Simulation summary

- Sr2RuH5 [P4/mmm]: HSE06 calculated E_g 0.0 eV
- CsLuSe₅Zn₃ [R3m]: DD-RSH-CAM with spin-orbit coupling calculated E_g 2.9 eV
- beta-NiZn [Pm3̄m]: r2SCAN calculated E_g 0.0 eV
- MgSO₃·5H₂O [Cm]: r²SCAN+rVV10 calculated E_g 5.0 eV
- P₂Th [Pnma]: r2SCAN calculated E_g 0.0 eV
- AgAuP3 [C2/m]: HSE06 calculated E_g 0.6 eV
- KPRh₂Si [Pnma]: r²SCAN+rVV10 calculated E_g 0.0 eV
- GaI₆Rh [Fdd2]: HSE06 calculated E_g 2.1 eV
- GeNb₂Ni₃ [P6₃/mmc]: r2SCAN calculated E_g 0.0 eV
- As₂Ru₂Sr [I4/mmm]: r²SCAN+rVV10 calculated E_g 0.0 eV; vs measured: band gap = 0 eV (a metal, no gap)
- H₄Na₂Zn [Fddd]: HSE06 calculated E_g 4.8 eV
- GaSbO4 [P21/c]: r2SCAN calculated E_g 2.0 eV